trigonal Ru₂Mn (space group P3̄m1, #164) / PBEsol (remark: not the ground state) / mean atomic volume: 13.0 Å³ per atom
tetragonal Pd₇Al (space group I4/mmm, #139) / SevenNet-l3i5 (machine-learned potential) / mean atomic volume: 15.2 Å³ per atom
trigonal Zn₅HgSe₃Te₃ (space group P3m1, #156), external pressure of 0.5 GPa / PBEsol / mean atomic volume: 25.8 Å³ per atom
hexagonal krypton (Kr) (space group P6₃/mmc, #194) / r2SCAN+D3(BJ) (remark: doubtful: two programs disagree under rev-vdW-DF2) / mean atomic volume: 44.7 Å³ per atom
C11b Cr₂Al, external pressure of 6 GPa / HSE06 / mean atomic volume: 11.9 Å³ per atom
monoclinic SrCaY₂O₈ (space group Cm, #8) / PBEsol / mean atomic volume: 13.9 Å³ per atom
Na3SiTe3 (space group C2/m) / r²SCAN / mean atomic volume: 30.9 Å³ per atom; vs experimental value: Na3SiTe3 (P21/c): volume 30.87 Å³/atom (diffraction)
trigonal Pb₃Nb₂HfO₉ (space group P3̄m1, #164) / HSE06 / mean atomic volume: 13.5 Å³ per atom